Simulation summary

| Formula | Space group | System | Functional | Remark | Result | experimental value |
|---|---|---|---|---|---|---|
| Cs2Mg2W3O12 | P213 | - | r2SCAN | - | crystallographic density Dx 5.41 g/cc; energy relative to competing phases -2 meV atom⁻¹; atomization energy per atom 5.86 eV per atom | - |
| PdSn2 | I41/acd | - | r2SCAN+rVV10 | - | mean atomic volume 22 Å3/atom | volume 21.37 Å³/atom (diffraction) |
| CeBaO₃ | Pnma | - | r2SCAN | - | theoretical min. direct gap 2.51 eV | optical gap 4.1 eV (at an unstated temperature, by optical absorption spectroscopy) |
| α-SrSiO₃ | C2/c | - | PBE0 | - | net magnetization 0.0 Bohr magnetons per atom | - |
| beta-Lu₂Si₂O₇ | - | - | r2SCANh | - | εs 8 | - |
| Bi₂Cd₂Ba₃Sb₂ | C2/m | (001) facet | r2SCAN+rVV10 | - | E_surf 0.6 J/m^2 | - |
| CdMg₃S₄ | Pmn2₁ | - | HSE06 | - | theoretical min. direct gap 3.88 eV; theoretical Eg (with SOC) 3.86 eV | - |
| Be₂Cu | Fddd | - | r2SCAN | - | theoretical Eg 0.0 eV | - |
| FeLi₂SiS₄ | Pmn2₁ | - | r2SCAN | - | incompressibility 47 GPa | - |
| Mg₅Te₄S | I4̄ | temperature: 900, bands: hse06, carriers: electrons, doping: 19 | AMSET without the carriers' screening of phonons (r2SCAN's bands fitted to HSE06's, with spin-orbit coupling) | - | Seebeck coefficient calculated with AMSET at 900 K and an electron concentration of 10¹⁹ cm⁻³ -291 μV/K; n-type PF_max at 900 K calculated with AMSET 8.6 μW/(cm K²); n-type PF_max at 900 K (AMSET, best axis) 9.5 μW/(cm K²); n-type power factor anisotropy at 900 K (AMSET, best-axis peak over worst-axis value at the same doping) 1.2; zT_max (n-type, 900 K, assumed κ_lat) 0.46 | - |
| Ir3Au2 | R-3m | - | r2SCAN | the magnetic order is undecided | maximum local moment m_max 0.36 μ_B; saturation magnetization 0.06 T; absolute value of the spin polarization at EF 15 %; lowest energy among non-FM spin configurations, referenced to FM 0.0 meV per magnetic atom | - |
| Lu2HgO4 | P-3m1 | temperature: 300 | HSE06 | - | lattice thermal cond. κ_latt ∥ c (T = 300 K, HSE06, Boltzmann eq.) 5.67 W m⁻¹ K⁻¹ | - |
| Ga₂FeMn | P4/mmm | - | r2SCAN | - | modulus of rigidity 64 GPa; tensile modulus 164 GPa | - |
| Al₂AgY | R3̄m | - | r2SCAN | - | second-highest principal plasma energy divided by the highest 1; total solar absorptance of a smooth, flat surface 42 %; luminous transmittance in daylight (10 nm film) 22 %; Q_LSP (−ε′/ε″) at 633 nm 0.00; optical reflectivity at a wavelength of 633 nm 52 %; difference in reflectivity between polarization directions at a wavelength of 633 nm 5 points | - |
| CuPdSr | Imma | - | r2SCAN | - | r2SCAN resistivity of a square wire of width 8 nm at 300 K, including any spin-orbit correction 38.3 μΩ·cm; electron Drude lifetime τD at T = 300 K from r2SCAN, with spin–orbit correction if any 26.0 fs; phonon-limited resistivity at 77 K from the Ziman formula (r2SCAN, including any spin-orbit correction) 2.73 μΩ·cm; unscreened free-carrier plasma energy (r2SCAN meta-GGA, any SOC correction included) 3.69 eV; d ln ρe-ph/dT at T = 300 K (r2SCAN, SOC-corrected where applicable) 0.347 % per K; resistivity anisotropy ρ_max/ρ_min 1.16 | - |
| PbCuAsO4 | P-1 | - | derived from AMSET without the carriers' screening of phonons (r2SCAN's bands fitted to HSE06's, with spin-orbit coupling), and from the phonons' Boltzmann equation (r2SCAN+U+rVV10) | - | dimensionless figure of merit at 600 K, optimised over electron concentration, with the phonon thermal conductivity scaled from 300 K 0.11 | - |